Crystal & measured & Theory & Average volume per atom [Å^3/atom] \\
\hline
2H-SiGe & - & SCAN & 21.3 \\
rock-salt PbTe & volume = 33.61 Å³/atom (298 K, diffraction) & GGA-PBE & 35.3 \\